Calculated properties

| compound | symmetry | case | functional | remark | result | experimental value |
|---|---|---|---|---|---|---|
| rock-salt BaSe | Fm-3m | - | AM05 | - | direction-averaged optical dielectric constant 5.348; n∞ (orientational average) 2.312; extraordinary minus ordinary refractive index 0.000 | electronic permittivity = 4.9 (rock-salt), refractive index = 2.268 (B1, at 589 nm) |
| perovskite ZrBaS3 | Pnma | (100) in-plane biaxial strain of +3%, no out-of-plane cell relaxation | r2SCAN | doubtful | direction-averaged optical dielectric constant 6.347; n∞ (orientational average) 2.519 | - |
| Sn4Se5S3 | Cm | +4.5% strain applied along the [001] axis | PBE+D3(BJ) | doubtful | direction-averaged optical dielectric constant 9.532; n∞ (orientational average) 3.087 | - |
| Pb2F2ClBr | P4mm | +1.5% strain applied along the [100] axis | r2SCAN | - | direction-averaged optical dielectric constant 4.440; n∞ (orientational average) 2.107 | - |
| InGa2P3 | I-4m2 | -3.6% uniaxial strain along [100] | PBEsol | doubtful | direction-averaged optical dielectric constant 10.85; n∞ (orientational average) 3.293 | - |
| Al3In2PAs4 | Cm | - | PBE | doubtful | direction-averaged optical dielectric constant 11.05; n∞ (orientational average) 3.324 | - |
| zinc-blende BP | F-43m | +0.75% biaxial strain in the (001) plane | LDA | - | direction-averaged optical dielectric constant 9.189 | unstrained BP (zincblende, F-43m): electronic permittivity = 8.6 |
| rock-salt RbBr | - | - | PBE | - | direction-averaged optical dielectric constant 2.463; n∞ (orientational average) 1.569; extraordinary minus ordinary refractive index 0.000 | electronic permittivity = 2.33, refractive index = 1.53 (at 1550 nm) |
| AlInN2 | P3m1 | under an applied pressure of 15 GPa | PBEsol | doubtful | direction-averaged optical dielectric constant 5.975; n∞ (orientational average) 2.444 | - |
| rock-salt CaSe | Fm-3m | - | PBE | - | direction-averaged optical dielectric constant 5.645; n∞ (orientational average) 2.376; extraordinary minus ordinary refractive index 0.000 | electronic permittivity = 5.1 (rock-salt), refractive index = 2.274 (B1, at 589 nm) |
| wurtzite ZnSe | P63mc | +2% biaxial strain in the (0001) plane | PBE | doubtful | direction-averaged optical dielectric constant 7.327; n∞ (orientational average) 2.707 | unstrained ZnSe (F-43m): electronic permittivity = 5.9, refractive index = 2.41 (infrared) |
| AlSb | F-43m | - | PBE | doubtful | direction-averaged optical dielectric constant 12.06; n∞ (orientational average) 3.473 | electronic permittivity = 10.24, refractive index = 3.5 (at the band-gap energy) |